{"compound": "nickel cobalt hafnium oxide NiCo2HfO6", "space_group": "R3, rhombohedral", "system": "(0001)-plane biaxial strain: +0.8%", "method": "HISS", "magnetic moment [μB/atom]": 0.20}
{"compound": "Sc4AgNi2Li", "space_group": "R-3m", "method": "PET-OMat-S (machine-learned potential)", "Voigt–Reuss–Hill shear modulus [GPa]": 26.91, "modulus of elasticity (Hill average) [GPa]": 72.39, "c11 [GPa]": 117.0, "c12 [GPa]": 59.90, "c13 [GPa]": 57.76, "c33 [GPa]": 114.8}
{"compound": "magnesium cadmium mercury selenide MgCd2Hg2Se5", "space_group": "C2, monoclinic", "method": "DFT-PBEsol", "remark": "doubtful: it relaxed to a cell whose proportions differ from the given one's by over 8%", "energy relative to the ordered I-4m2 structure [meV per atom]": 2.278}
{"compound": "Br2Cl4Hf3", "space_group": "P3m1, trigonal", "method": "HSEsol", "calculated electronic band gap [eV]": 1.08}
{"compound": "strontium thallium oxide SrTlO3", "space_group": "Pm-3m, cubic", "method": "AM05", "density of electronic states g(E) within roughly 0.2 eV on either side of the Fermi level [states/eV per atom]": 0.327}
{"compound": "Cl2GeSc2", "space_group": "R-3m, rhombohedral", "method": "vdW-DF3-opt2", "density of electronic states g(E) within roughly 0.2 eV on either side of the Fermi level [states/eV per atom]": 0.252}
{"compound": "O10PSb2Ta", "space_group": "Fmmm, orthorhombic", "system": "8 GPa", "method": "HSE06@PBE", "calculated electronic band gap [eV]": 4.00}
{"compound": "neptunium trifluoride (NpF3)", "space_group": "P6_3/mmc, hexagonal", "method": "PBEsol+SOC", "magnetic moment [μB/atom]": 0.92}
{"compound": "C13H12N2O2", "space_group": "P-1, triclinic", "method": "rVV10", "remark": "doubtful", "hole effective mass (harmonic mean over directions) [m_e]": 4.251}
{"compound": "NbRh", "space_group": "Pmma", "method": "PET-OMAD-S (machine-learned potential)", "E_form [eV/atom]": -0.42}
{"compound": "Hg6S2SeTe3", "space_group": "C2/m, monoclinic", "method": "TM", "calculated electronic band gap [eV]": 0.00}
{"compound": "Ba6NiMn intermetallic", "space_group": "P-31c, trigonal", "method": "DFT-PBEsol", "remark": "not the ground state", "E_form [eV/atom]": 0.26}
{"compound": "CdPbSeTe", "space_group": "P4/nmm, tetragonal", "system": "4 GPa", "method": "MS-B86bl", "RI at 193 nm": 1.269, "extinction coefficient κ (λ = 193 nm)": 1.806}
{"compound": "Pt3Se7TeZr", "space_group": "P3m1, trigonal", "system": "1 GPa", "method": "HSEsol", "calculated electronic band gap [eV]": 0.00}
{"compound": "Sc4FeZn3 intermetallic", "space_group": "P4/mmm, tetragonal", "method": "PET-OMat-S (machine-learned potential)", "frequency of the lowest Γ-point optical mode (negative values denote imaginary frequencies) [cm-1]": 69.41}
{"compound": "HgIrF6", "space_group": "R-3", "method": "r2SCAN+D3(BJ)", "E_form [eV/atom]": -1.64}
{"compound": "Na2SrBe2F8", "space_group": "R-3m", "system": "+1.2% shear strain between [11-20] and [1-100]", "method": "DFT-r2SCAN", "remark": "doubtful", "hole effective mass (harmonic mean over directions) [m_e]": 4.954}
{"compound": "PdNiIn2Bi intermetallic", "space_group": "P3m1, trigonal", "system": "(10-10)-plane biaxial strain: +2.25%", "method": "DFT-r2SCAN", "density of electronic states g(E) within roughly 0.2 eV on either side of the Fermi level [states/eV per atom]": 0.462, "average in-plane stress (tensile positive) [GPa]": 1.807}
{"compound": "Br2Cl2MgRb2", "space_group": "I4/mmm, tetragonal", "method": "DFT-r2SCAN", "remark": "without LO-TO splitting", "highest Γ-point phonon frequency [cm-1]": 257}
{"compound": "Si", "space_group": "P43212", "method": "DFT-HSE06", "calculated electronic band gap [eV]": 1.74, "experiment": "Si (diamond structure, Fd-3m): band gap = 1.1 eV (0 K)"}
{"compound": "In3Ga2P2As3", "space_group": "Cm", "method": "DFT-r2SCAN", "atomic volume [Å³/atom]": 25.0}
{"compound": "Ru4IrNiAl6", "space_group": "P4mm", "method": "DFT (LDA)", "density of electronic states g(E) within roughly 0.4 eV on either side of the Fermi level [states/eV per atom]": 0.547}
{"compound": "nickel palladium germanide Ni2Pd4Ge3", "space_group": "Amm2, orthorhombic", "method": "DFT-PBEsol", "atomic volume [Å³/atom]": 13.8}
{"compound": "C4H4Cl2HgN2O", "space_group": "P2_1/c, monoclinic", "system": "4.5 GPa", "method": "rVV10", "atomic volume [Å³/atom]": 11.3, "experiment": "C4H4Cl2HgN2O (P21/c) at ambient pressure: volume = 13.60 Å³/atom (295 K, diffraction)"}